Within r²SCAN0, orthorhombic bismuth metasilicate in No. 36 is found to have a theoretical maximum bandgap in the neighbourhood of the Fermi energy of 5.159 eV and a theoretical E_LUMO − E_HOMO of 5.159 eV. Within HSEsol, neutral antisite vanadium on the iron sublattice in tetragonal iron orthovanadate (FeVO4) in No. 119 (24 atoms/cell) is found to have a theoretical maximum bandgap in the neighbourhood of the Fermi energy of 1.808 eV, a theoretical E_LUMO − E_HOMO of 0.458 eV, a M_tot per cell of 5 Bohr magnetons and a maximum spin magnetic moment on a single atom of 3.939 Bohr magnetons. When undoped FeVO4 (phase I, P-1) is measured, the band gap is 2.1 eV. trigonal InSiTe3 in No. 162 was studied in HSE06, where its theoretical maximum bandgap in the neighbourhood of the Fermi energy equals 0.973 eV and its theoretical E_LUMO − E_HOMO equals 0.973 eV. C_{P} in tetragonal Al3Ga3N4P2 in No. 115 (1 of 8 replaced) was studied in HSE12, where its theoretical maximum bandgap in the neighbourhood of the Fermi energy equals 1.088 eV and its theoretical E_LUMO − E_HOMO equals 0.000 eV. V substituting for Zn in ZnWO4 in P2/c (1 in 4) was studied in HSE06, where its theoretical maximum bandgap in the neighbourhood of the Fermi energy equals 2.856 eV, its theoretical E_LUMO − E_HOMO equals 1.248 eV, its M_tot per cell equals 3 Bohr magnetons and its maximum spin magnetic moment on a single atom equals 2.500 Bohr magnetons. Within DD-PBE0, a neutral Mg vacancy (site 3 of 3) in Mg5Ni3O8 in R-3m (32-atom cell) (remark: doubtful) is found to have a theoretical maximum bandgap in the neighbourhood of the Fermi energy of 2.021 eV and a theoretical E_LUMO − E_HOMO of 2.021 eV. Cd_{Na} in cubic francium sodium rhodium fluoride (Fr2NaRhF6) in No. 225 (1 of 4 replaced) was studied in r²SCAN+rVV10, where its theoretical maximum bandgap in the neighbourhood of the Fermi energy equals 0.811 eV and its theoretical E_LUMO − E_HOMO equals 0.000 eV. Cu substituting for Co in Ac2CoSnO6 in C2/m (1 in 4) was studied in r²SCAN (remark: not the ground state; doubtful), where its theoretical maximum bandgap in the neighbourhood of the Fermi energy equals 1.112 eV and its theoretical E_LUMO − E_HOMO equals 0.331 eV. monoclinic AlCsF4H4O2 in No. 15 was studied in optPBE-vdW, where its theoretical maximum bandgap in the neighbourhood of the Fermi energy equals 6.506 eV and its theoretical E_LUMO − E_HOMO equals 6.506 eV. Within r²SCAN, Si substituting for O (next to 3 Ga) in InGaZnO4 in R3m (1 in 28) is found to have a theoretical maximum bandgap in the neighbourhood of the Fermi energy of 0.921 eV and a theoretical E_LUMO − E_HOMO of 0.790 eV. Measurements on undoped InGaZnO4 (R-3m) find a band gap of 3.27 eV (powder, optical gap). V_{S}^0 (site 2 of 4) in a sheet of hafnium platinum sulfide (Hf3PtS8) (36 atoms/cell) was studied in HSE06, where its theoretical maximum bandgap in the neighbourhood of the Fermi energy equals 1.701 eV and its theoretical E_LUMO − E_HOMO equals 1.701 eV. Within r²SCAN, S substituting for As (site 4 of 4) in Ga6AlAs7 in I-4m2 (1 in 14) is found to have a theoretical maximum bandgap in the neighbourhood of the Fermi energy of 0.871 eV and a theoretical E_LUMO − E_HOMO of 0.000 eV. Within M08-HX, orthorhombic rubidium copper vanadium sulfide (RbCu2VS4) in No. 40 is found to have a theoretical maximum bandgap in the neighbourhood of the Fermi energy of 4.765 eV and a theoretical E_LUMO − E_HOMO of 4.765 eV. Measurements on it find a band gap of 1.45 eV (optical measurement). Within HSE06, Cd_{Hg} (site 4 of 4) in monoclinic Hg4Se3Te3Zn2 in No. 6 (1 of 8 replaced) is found to have a theoretical maximum bandgap in the neighbourhood of the Fermi energy of 0.241 eV and a theoretical E_LUMO − E_HOMO of 0.241 eV. Within HSE06, As_{Se} (site 1 of 2) in monoclinic strontium calcium selenide (SrCa5Se6) in No. 12 (1 of 18 replaced) is found to have a theoretical maximum bandgap in the neighbourhood of the Fermi energy of 1.530 eV, a theoretical E_LUMO − E_HOMO of 0.782 eV and a M_tot per cell of 1 Bohr magnetons. A neutral Se-on-Te antisite (site 1 of 2) in Ge4SeTe3 in Cm (24-atom cell) was studied in HSE06, where its theoretical maximum bandgap in the neighbourhood of the Fermi energy equals 0.667 eV and its theoretical E_LUMO − E_HOMO equals 0.667 eV. tetragonal tin titanium oxide (Sn2TiO4) in No. 135 was studied in HSE06, where its theoretical maximum bandgap in the neighbourhood of the Fermi energy equals 1.909 eV and its theoretical E_LUMO − E_HOMO equals 1.909 eV. Experimentally, it has a band gap of 1.5 eV (powder, surface photovoltage spectroscopy). Within HSE06, Sc_{Zr} in monoclinic thallium lead zirconium selenide (Tl2PbZrSe4) in No. 15 (1 of 4 replaced) is found to have a theoretical maximum bandgap in the neighbourhood of the Fermi energy of 1.089 eV and a theoretical E_LUMO − E_HOMO of 0.000 eV. Ge_{P} (next to 3 B) in rhombohedral Al2AsB3P4 in No. 160 (1 of 16 replaced) was studied in HSE06, where its theoretical maximum bandgap in the neighbourhood of the Fermi energy equals 1.058 eV and its theoretical E_LUMO − E_HOMO equals 0.000 eV. F substituting for O (site 2 of 3) in BaO6Cl2 in Fdd2 (1 in 24) was studied in r²SCAN+D3(BJ), where its theoretical maximum bandgap in the neighbourhood of the Fermi energy equals 3.620 eV and its theoretical E_LUMO − E_HOMO equals 1.431 eV. Cr_{Al} (site 2 of 3) in orthorhombic aluminium tetraoxycarbide (Al4CO4) in No. 36 (1 of 24 replaced) was studied in HSE06, where its theoretical maximum bandgap in the neighbourhood of the Fermi energy equals 3.160 eV, its theoretical E_LUMO − E_HOMO equals 3.160 eV, its M_tot per cell equals 3 Bohr magnetons and its maximum spin magnetic moment on a single atom equals 2.531 Bohr magnetons. Within AM05, In substituting for Hg in MgHgZn2S4 in I-42m (1 in 4) is found to have a theoretical maximum bandgap in the neighbourhood of the Fermi energy of 1.630 eV and a theoretical E_LUMO − E_HOMO of 0.000 eV. V_{F}^0 in monoclinic ClF2GeK in No. 11 (40 atoms/cell) was studied in SCAN+rVV10, where its theoretical maximum bandgap in the neighbourhood of the Fermi energy equals 2.207 eV and its theoretical E_LUMO − E_HOMO equals 1.175 eV. Mn_{Zn} (4-fold site) in tetragonal dizinc titanate (1 of 8 replaced) was studied in r²SCAN, where its theoretical maximum bandgap in the neighbourhood of the Fermi energy equals 1.805 eV and its theoretical E_LUMO − E_HOMO equals 1.805 eV. Measurements on undoped Zn2TiO4 (cubic inverse spinel, Fd-3m) find an optical gap of 3.44 eV (direct Tauc plot, phase assigned within multiphase powder, diffuse reflectance Tauc plot).